Calculated properties

## CrMoN2 [Pmm2, no. 25]
SevenNet-0 (machine-learned potential) results
Voigt–Reuss–Hill shear modulus: 94.89 GPa
polycrystalline Young's modulus (Hill): 260.6 GPa
ν_VRH: 0.373
speed of sound (longitudinal, polycrystalline): 7.782 km/s
speed of sound (shear waves, polycrystal): 3.502 km/s
Debye temperature derived from elastic moduli: 556.4 K

## WC-type NbN
DFT (PBE) results
lowest optical phonon frequency at Γ (imaginary shown as negative): 505.4 cm⁻¹

## ordered SnS0.5Se1.5 [P-3m1, no. 164], P-3m1-ordered, unlike-pair fraction 12%
PET-MAD-S 1.6+D3(BJ) (machine-learned potential) results
relative energy vs. P3m1 ordering: 0.740 meV/atom

## cubic CsPbBr3 [Pm-3m], -3% uniaxial strain along [110]
DFT (PBEsol) results
direction-averaged hole mass m_h (harmonic mean): 0.131 m0
strain energy per atom: 1.693 meV/atom
applied uniaxial stress (σ > 0 for tension): -0.436 GPa
experiment: unstrained CsPbBr3 (Pnma): hole mass 0.24 m_e (single crystal, angle-resolved photoelectron spectroscopy)

## InI, freestanding sheet
DFT-LDA results
electron affinity χ: 3.0 eV

## AgY3S3TeSe [P-6, no. 174]
revPBE results
computed minimum direct band gap: 1.950 eV

## LiRuSn4 [I4/mcm]
r2SCAN meta-GGA results
mean atomic volume: 21 Å³ per atom
experiment: volume 20.43 Å³/atom (diffraction)

## Pt2CuAl2 [P3m1]
r2SCAN meta-GGA results
near-Fermi-level density of states (DOS, window half-width ≈ 0.2 eV): 0.439 states/eV per atom